Simulation summary

When arsenopyrite (iron arsenic sulfide) (ε_biax = -2% in the (100) plane) is calculated with GGA-PBEsol, the average volume per atom is 13.5 Å3/atom. Experiment gives unstrained FeAsS (P21/c) a volume of 14.62 Å³/atom (diffraction).
When L10 NiCu (space group P4/mmm) (ε_biax = -1.6% in the (001) plane) is calculated with r2SCAN meta-GGA, the average volume per atom is 10.7 Å3/atom.
We ran SevenNet-0 (machine-learned potential) on Ca3BaO (space group Pm-3m) and found that its average volume per atom is 29.3 Å3/atom.
When fluorite-type lutetium dihydride (space group Fm-3m) (ε_biax = +0.5% in the (111) plane) is calculated with r2SCAN meta-GGA, the average volume per atom is 10.5 Å3/atom. When unstrained LuH2 (Fm-3m) is measured, the volume is 10.62 Å³/atom (diffraction).